Calculated properties

Within r2SCAN meta-GGA, scheelite-type yttrium vanadate (I4_1/a, tetragonal) is found to have a volume of 12 Å³/atom. Measurements on YVO4 (I41/amd) find a volume of 13.28 Å³/atom (diffraction). Within r2SCAN meta-GGA, hexagonal Nb2SiO5 (P6_3/mmc, hexagonal) is found to have a volume of 11 Å³/atom. Within r2SCAN meta-GGA, VWC2 (P63/mmc) (no spin) is found to have a shear modulus of 195 GPa and a Young's modulus of 494 GPa. Within r2SCAN meta-GGA, ZnZrN (P3m1) is found to have a net magnetic moment of 0.0 μB/atom.